DFT results

| Crystal | Space group | Case | Theory | Remark | Computed band gap [eV] | expt. |
|---|---|---|---|---|---|---|
| cubic BAs | F-43m | at 4 GPa | GW (G0W0 from PBE) | - | 1.74 | BAs (zincblende, F-43m) at ambient pressure: band gap = 1.82 eV |
| ScGaAlN3 | I4mm, #107 | +3% shear strain between [110] and [001] | LDA | - | 0.66 | - |
| TaMo3 | P4/mmm, #123 | on the lattice of WMo3 | revPBE | - | 0.00 | - |
| AlBP2 | P-4m2, #115 | -2.25% biaxial strain in the (110) plane | PBE0@PBE | - | 1.74 | - |
| AlSb | F-43m, #216 | +3% uniaxial strain along [110] | GW (G0W0 from PBE) | - | 1.42 | unstrained AlSb (sphalerite, F-43m): band gap = 1.6 eV (298 K) |
| LiNi2Si | Fm-3m | - | LDA | - | 0.00 | - |
| SiC | P3m1, #156 | +2% uniaxial strain along [1-100], other dimensions held | GGA-PBEsol | - | 0.44 | unstrained SiC (phase not stated): band gap = 2.3 eV (298 K, one of two polymorphs) |
| WZ InP | - | - | GLLB-SC | - | 1.55 | InP (P63mc): band gap = 1.42 eV (nanostructure, 300 K, photoluminescence) |
| zinc-blende BP | - | +1.5% biaxial strain in the (110) plane, other dimensions held | GW (G0W0 from PBE) | - | 1.85 | unstrained BP (F-43m): band gap = 2.0 eV (298 K) |
| ZrPtGe | F-43m | -1% biaxial strain in the (111) plane | PBE0@PBE | - | 2.04 | - |
| zinc-blende AlP | F-43m | at 4 GPa | PBEsol+D3 | - | 1.34 | AlP (F-43m) at ambient pressure: band gap = 2.45 eV (300 K, indirect absorption edge) |
| β-ZrNCl | - | at 1.5 GPa | PBE+D2 | - | 1.74 | ZrNCl (R-3m) at ambient pressure: band gap = 3.0 eV |
| ordered In0.5Al0.5P | P-4m2, #115 | - | GW (G0W0 from PBE) | - | 2.22 | In0.5Al0.5P (zincblende random alloy, F-43m): smallest direct gap = 2.6 eV (film, low-temperature optical absorption) |
| ScInGaN3 | P3m1 | - | GGA-PBEsol | - | 1.56 | - |
| Ba4Se3O | Pm-3m, #221 | - | SCAN | - | 1.65 | - |
| In2AlN3 | P-3m1, #164 | - | GGA-PBEsol | - | 1.14 | - |
| W2BSi | P-6m2, #187 | - | GGA-PBEsol | - | 0.00 | - |
| Ga2AlP2N | I-4m2, #119 | - | HSE06@PBE | - | 1.51 | - |
| LaYO3 | P3m1, #156 | at 1.5 GPa | GGA-PBEsol | - | 4.00 | - |
| Si2GeSn | Pmm2 | +2.25% biaxial strain in the (001) plane | PBE0 | doubtful: the step to a band edge, which was taken from another method's bands, may not hold here | 1.24 | - |
| cubic K3Sb | - | - | GW (G0W0 from LDA) | - | 1.25 | band gap = 1.4 eV (cubic, p-type photocathode) |
| B2NAs | P-4m2, #115 | at 3 GPa | revTPSS | - | 0.00 | - |
| ordered Sc0.5Al0.5N | R-3m, #166 | +1.6% biaxial strain in the (0001) plane, other dimensions held | HSE06 | - | 1.94 | - |
| ordered ZnSe0.5Te0.5 | P-4m2, #115 | - | PBE0@PBE | - | 2.60 | ZnSe0.5Te0.5 (alloy, F-43m): band gap = 2.3 eV |